Calculated properties

L12 ScPd3 [Pm-3m] was studied in rVV10, where its electronic density of states near the Fermi level (within about 0.4 eV) equals 0.717 states/eV per atom.
As1 Pt1 Tb1 [P42/mmc] was studied in DFT (PBEsol), where its volume equals 22.0 Å^3/atom.
Experimentally, unstrained C18H10Cl2O2S2 (P-1) has a volume of 11.20 Å³/atom (130 K, diffraction). Within r2SCAN+D3(BJ), C18H10Cl2O2S2 [P-1] (-1.5% strain applied along the [100] axis) (remark: doubtful: the cell isn't fully relaxed) is found to have a volume of 10.9 Å^3/atom.
Co7 Ni2 [P-31m] was studied in MEAM (force field), where its frequency of the lowest Γ-point optical mode (negative values denote imaginary frequencies) equals 136.0 cm^-1.
Al1 O6 Pb2 Ta1 [Fm-3m] was studied in DFT (r2SCAN), where its ΔH_f equals -2.47 eV per atom.
Within PBEsol+SOC, Ag1 Cl6 Rb1 Ru1 [P312] is found to have a largest local magnetic moment (spin contribution) of 1.224 μB and a largest orbital moment magnitude on any atom of 0.135 μB.
Pb5SSe2Te2 [R3m] was studied in DFT (r2SCAN), where its volume equals 30.9 Å^3/atom.
Mo1 Nb7 [P4/mmm] (under biaxial strain of +1.5% in the (110) plane) was studied in r2SCAN+D3(BJ) (remark: doubtful), where its strain energy per atom equals 3.984 meV per atom.
In3 S6 Sc1 [R-3] (under biaxial strain of +0.5% in the (10-10) plane) was studied in hybrid DFT (HSE06), where its calculated bandgap equals 2.08 eV.
Hg3 S4 Sn1 [I-42m] was studied in hybrid DFT (HSE06), where its calculated bandgap equals 1.17 eV.
Within DFT (PBEsol), ordered Ba0.5Sr0.5TiO3 [P4mm] is found to have an average electron effective mass of 0.57 mₑ.
Mg1 Pb3 S6 Sn2 [P3m1] (with the lattice vectors of MgPb3Sn2Se6) was studied in DFT (r2SCAN) (remark: doubtful: two programs disagree under PBEsol), where its average distance from each atom to its closest neighbor equals 2.818 Å.
Within DFT (r2SCAN), Ba1 Hf1 S4 Sr1 [Cmcm] (remark: doubtful) is found to have an average electron effective mass of 0.27 mₑ.
Pd2 Pt5 Zn1 [I4/mmm] (under biaxial strain of -1.2% in the (100) plane) was studied in SOGGA11, where its electronic density of states near the Fermi level (within about 0.2 eV) equals 0.993 states/eV per atom.
MgZn3O4 [Pm] (+0.75% uniaxial strain along [001]) was studied in rigid-ion Morse (force field), where its strain energy per atom equals 0.197 meV per atom and its applied uniaxial stress (σ > 0 for tension) equals 0.719 GPa.
Within PET-MAD-S 1.6 (machine-learned potential), HfZrAsP [P-6m2] is found to have a ΔH_f of -1.43 eV per atom.